First-principles data

Task: estimate the BEEF-vdW result for Ir$_5$CoAl$_4$ (#123).
Answer: density of states within about 0.2 eV of the Fermi level 0.495 states/eV per atom, spin polarisation near the Fermi level -56.34 % and largest spin moment on one atom 2.029 μB

Q: What does r²SCAN give for Pd$_3$C (#182)?
A: The density of states within about 0.2 eV of the Fermi level is 0.392 states/eV per atom.

Task: estimate the r²SCAN result for NbPt$_2$Se$_3$Te$_3$ (#8) (at 4 GPa) (remark: doubtful: the average over energy may be far from the value at the Fermi level itself, and can even change the other way).
Answer: density of states within about 0.2 eV of the Fermi level 0.475 states/eV per atom

Q: What does optPBE-vdW give for PdTa$_2$Se$_6$ (#12) (lattice parameters set to PdV$_2$Se$_6$ values)?
A: The density of states within about 0.2 eV of the Fermi level is 0.470 states/eV per atom.

Q: What does LDA (VWN) give for FeNi (#166)?
A: The density of states within about 0.2 eV of the Fermi level is 1.066 states/eV per atom, the mean Fermi velocity is 3.225 10⁵ m/s, the spin polarisation near the Fermi level is -28.75 % and the largest spin moment on one atom is 2.254 μB.
Experiment gives FeNi (alloy, Fm-3m) an ordered moment of 2.6 μB (for Fe, neutron diffuse scattering).

Task: estimate the PBEsol result for In$_6$Al$_2$O (#225).
Answer: density of states within about 0.2 eV of the Fermi level 0.471 states/eV per atom

Task: estimate the r²SCAN+rVV10 result for La$_2$Cr$_2$CSi$_2$ (#139).
Answer: density of states within about 0.2 eV of the Fermi level 0.692 states/eV per atom

Task: estimate the r²SCAN result for TiRh$_2$Al (#225) (lattice parameters set to TiCo$_2$Al values).
Answer: density of states within about 0.2 eV of the Fermi level 0.648 states/eV per atom and mean Fermi velocity 3.243 10⁵ m/s

Task: estimate the SCAN result for Pt2AgNiSi4 (Pm) (+3% biaxial strain in the (001) plane, other dimensions held).
Answer: density of states within about 0.2 eV of the Fermi level 0.327 states/eV per atom

Task: estimate the r²SCAN result for TiCo$_4$Cu (#216) (remark: doubtful).
Answer: density of states within about 0.2 eV of the Fermi level 0.959 states/eV per atom, spin polarisation near the Fermi level -53.02 %, shear modulus (Hill average) 65.50 GPa, Young's modulus (Hill average) 174.9 GPa, elastic constant C11 240.7 GPa and elastic constant C12 144.8 GPa

Task: estimate the PBEsol+SOC result for CrNi$_5$Cu$_2$ (#139).
Answer: density of states within about 0.2 eV of the Fermi level 1.177 states/eV per atom, largest spin moment on one atom 1.396 μB and largest orbital moment on one atom, in size 0.012 μB

Q: What does WC give for TiCo (#221) (-3.6% uniaxial strain parallel to [111])?
A: The density of states within about 0.2 eV of the Fermi level is 1.169 states/eV per atom, the mean Fermi velocity is 3.189 10⁵ m/s, the spin polarisation near the Fermi level is 7.55 %, the energy relative to the unstrained cell is 0.785 meV/atom and the uniaxial stress, positive in tension is -7.293 GPa.